Simulation summary

RbLi2YF6 (space group Pmma, No. 51) by r2SCAN → formation energy from the elements -3.57 eV per atom
ZrTi4Be2N2 (space group I4/mmm) by r2SCAN → formation energy from the elements -0.96 eV per atom
Heusler ScPd2Ga by PBE → formation energy from the elements -0.86 eV per atom
NaAgS (space group Fddd, No. 70) by r2SCAN → formation energy from the elements -0.75 eV per atom
cubic lanthanum manganite by r2SCAN → formation energy from the elements -2.97 eV per atom; vs observed: LaMnO3 (Pnma): formation enthalpy = -1425 kJ/mol, or -2.954 eV/atom (298.15 K, experimental standard enthalpy)
Ba2AsF (space group I-42d, No. 122) by r2SCAN+rVV10 → formation energy from the elements -2.23 eV per atom
Cs5TlTe2S (space group Amm2, No. 38) by optB86b-vdW → formation energy from the elements -0.99 eV per atom
potassium hydrosulfide (space group P4/nmm, No. 129) by r2SCAN → formation energy from the elements -0.87 eV per atom; vs observed: KHS (R-3m): formation enthalpy = -264.3 kJ/mol (298.15 K)
ScCoRhGa4 (space group P4/mmm, No. 123) by r2SCAN → formation energy from the elements -0.55 eV per atom
CeRu2Al5 (space group Immm, No. 71) by PBE → formation energy from the elements -0.51 eV per atom
KAlICl3 (space group Pna21, No. 33) by r2SCAN → formation energy from the elements -1.80 eV per atom
SrGeTe3 (space group R-3) by r2SCAN+rVV10 → formation energy from the elements -0.66 eV per atom
Li5Ni2H13 (space group P4/m) by r2SCAN → formation energy from the elements -0.20 eV per atom
Cu2Be3Te4 (space group P-43m) by r2SCAN → formation energy from the elements -0.19 eV per atom
CeNpO4 (space group Fd-3m, No. 227) by r2SCAN+U → formation energy from the elements -3.78 eV per atom
gallium vanadate (space group I-4, No. 82) by r2SCAN → formation energy from the elements -2.29 eV per atom
BaTbAgS3 (space group C2/m) by r2SCAN → formation energy from the elements -1.90 eV per atom
Ag3TaTe4 (space group P-43m, No. 215) by r2SCAN+rVV10 → formation energy from the elements -0.21 eV per atom
BaC4 (space group Cmcm, No. 63) by r2SCAN → formation energy from the elements 0.10 eV per atom
(NS2Cl4)2(SO4) (space group P1) by r2SCAN+D3 → formation energy from the elements -0.34 eV per atom
BiTeCl (space group P63mc) by HSE06+D3 → formation energy from the elements -0.64 eV per atom; vs observed: formation enthalpy = -165.2 kJ/mol (298 K, from decomposition vapour pressure data)
Cs2KAs (space group P21/m, No. 11) by r2SCAN+rVV10 → formation energy from the elements -0.48 eV per atom
Rb2TlReO6 (space group Fm-3m, No. 225) by r2SCAN → formation energy from the elements -1.58 eV per atom
nickel orthotellurate (space group R3, No. 146) by r2SCANh → formation energy from the elements -1.36 eV per atom; vs observed: formation enthalpy = -1265 kJ/mol (powder, 298 K, transpiration vapour pressure)